{"formula": "monoclinic PbCd4S5", "sg": "C2/m", "case": "neutral S vacancy (next to 6 Cd), 30-site supercell", "xc": "PBEsol", "computed widest gap near the Fermi level [eV]": 0.466, "computed gap between filled and empty levels [eV]": 0.466}
{"formula": "tetragonal CsRbF2", "sg": "P4/mmm", "xc": "r2SCAN", "volume [Å³/atom]": 25.0}
{"formula": "monoclinic In2AlPAs2", "sg": "Cm", "case": "neutral Al vacancy, pure-element reservoirs, 30-atom supercell", "xc": "r2SCAN+rVV10", "remark": "doubtful", "formation energy [eV]": 4.58}
{"formula": "hexagonal CdTe", "case": "(10-10) facet, thickness t = 16.2 Å", "xc": "PBE", "ionization energy [eV]": 5.30, "observed": "CdTe (F-43m): ionisation energy 5.8 eV"}
{"formula": "tetragonal Ti2CTe2", "sg": "I4/mmm", "case": "isolated sheet, 1-layer", "xc": "rev-vdW-DF2", "density of states within about 0.2 eV of the Fermi level [states/eV per atom]": 0.875}
{"formula": "MnFeCoNi", "sg": "Pmm2", "case": "(110) surface, 4.0 Å film", "xc": "PBEsol", "computed band gap [eV]": 0.00}
{"formula": "LuLa", "case": "(11-20) thin film, ~11 Å thick, outermost La replaced by Sc", "xc": "LDA", "density of states within about 0.2 eV of the Fermi level [states/eV per atom]": 1.901}
{"formula": "wurtzite HgSe", "xc": "r2SCAN", "lattice constant a [Å]": 4.378, "lattice constant c [Å]": 7.163, "density [g/cm³]": 7.808, "mean distance to the nearest neighbour [Å]": 2.680, "shortest distance between two atoms [Å]": 2.680, "observed": "HgSe (tiemannite, F-43m): density 8.26 g/cm³ (given as specific gravity of mineral)"}
{"formula": "tetragonal Rb2ClI", "sg": "P4/mmm", "case": "(110) facet, thickness t = 14.6 Å", "xc": "revPBE+D3(BJ)", "surface energy [J/m2]": 0.32}
{"formula": "tetragonal BaCuGaP2", "sg": "I-4m2", "xc": "PET-OMAD-S (machine-learned potential)", "lowest optical phonon at the zone centre (negative if imaginary) [cm⁻¹]": 64.55}
{"formula": "monoclinic Pb2SnO3", "sg": "P2_1/m", "xc": "LDA", "volume [Å³/atom]": 18.6}
{"formula": "AlSb", "case": "(110) facet, thickness t = 6.5 Å", "xc": "LAK", "remark": "doubtful: it includes the strain energy of another functional's geometry", "surface energy [J/m2]": 0.71}
{"formula": "monoclinic ZrTiO4", "sg": "Pc", "xc": "PBE", "computed band gap [eV]": 2.88, "observed": "ZrTiO4 (alloy, Pbcn): band gap 3.65 eV (diffuse reflectance at room temperature)"}
{"formula": "ScSn3", "sg": "P63/mmc", "case": "(0001) surface, 5.6 Å film", "xc": "LDA", "work function [eV]": 4.39}
{"formula": "ZrTiSi2", "case": "(010) thin film, thickness ≈ 14 Å, indices referred to the ordered cell, Ta substituted for the outermost Zr", "xc": "PBE", "density of states within about 0.2 eV of the Fermi level [states/eV per atom]": 0.566}
{"formula": "tetragonal SnHfO4", "sg": "I4_1md", "case": "(110) facet, thickness t = 9.7 Å", "xc": "r2SCAN", "surface energy [J/m2]": 1.52}